Ti2Pt2NiCuAl2 (space group P-4m2), at 10 GPa by r2SCAN → calculated energy gap 0.00 eV
Hf4RuAl (space group I422, no. 97) by HSE06 → electronic DOS in a window of about ±0.2 eV centered on the Fermi energy 0.732 states/eV per atom
ordered InAs0.8Sb0.2 (space group R3m, no. 160), at a pressure of 1.5 GPa by r2SCAN → lowest q = 0 optical phonon frequency ν_opt (minus sign if imaginary) 27.71 cm⁻¹
ordered Hf0.5Zr0.25Ti0.25N (space group Pmmm, no. 47) by r2SCAN+D3(BJ) → E_f -1.97 eV/atom
TaCo3Al2 (space group P4/mmm, no. 123) by PBEsol → electronic DOS in a window of about ±0.4 eV centered on the Fermi energy 0.577 states/eV per atom, largest normal-mode wavenumber at the simulation cell's Brillouin-zone center 403.8 cm⁻¹
tetradymite-type Sb2SeTe2 (space group R-3m, no. 166) by HSE06+D3(BJ) (remark: doubtful: the gap is so narrow that the bands may be crossed or inverted) → calculated energy gap 0.05 eV; vs measured: band gap = 0.34 eV (296 K, optical transmission)
Al2BiSbTe4 (space group P2/m) by PBEsol → E_f -0.12 eV/atom
HfTiGe4 (space group Amm2), +1.2% biaxial strain in the (001) plane by HISS+SOC → electronic DOS in a window of about ±0.2 eV centered on the Fermi energy 0.207 states/eV per atom, energy relative to the unstrained structure 4.194 meV per atom, average in-plane stress (tensile positive) 3.244 GPa
ordered Mg0.25Zn0.75O (space group Cmmm, no. 65) by PET-OMat-S (machine-learned potential) → cell volume per atom 10.1 A^3/atom
Ba4CaTe5 (space group I4/mmm), on the lattice of Sr4CaTe5 by PET-OMat-S (machine-learned potential) (remark: without LO-TO splitting) → highest phonon wavenumber at q = 0 (without LO–TO splitting) 192 cm⁻¹
ordered BiSeI0.5Br0.5 (space group Pm, no. 6), +1.6% [001] uniaxial strain by TASK → calculated smallest valence-to-conduction band gap at the same k-point 2.600 eV
Zn8SeTe7 (space group P3m1), -3% biaxial strain in the (10-10) plane by r2SCAN → lowest q = 0 optical phonon frequency ν_opt (minus sign if imaginary) 19.97 cm⁻¹
ordered Ge0.75Si0.25 (space group P3m1, no. 156) by PET-MAD-S 1.6 (machine-learned potential) → E_f 0.02 eV/atom
PdNiGe (space group P4/nmm, no. 129) by r2SCAN → electronic DOS in a window of about ±0.2 eV centered on the Fermi energy 0.161 states/eV per atom, directionally averaged bare plasma frequency 3.423 eV, in-plane Drude plasma frequency 3.473 eV, bare c-axis plasma frequency ωp,c 3.320 eV, mean ρ0 × λ over crystal directions 27.37 10⁻¹⁶ Ω m², in-plane ρλ product 25.91 10⁻¹⁶ Ω m²
LiAgB2Te4 (space group I-4, no. 82) by vdW-DF3-opt1 → calculated smallest valence-to-conduction band gap at the same k-point 1.500 eV
ordered Mg0.2Cd0.4Zn0.4S (space group Imm2, no. 44), (001) in-plane biaxial strain of +0.5% by TM → calculated smallest valence-to-conduction band gap at the same k-point 1.785 eV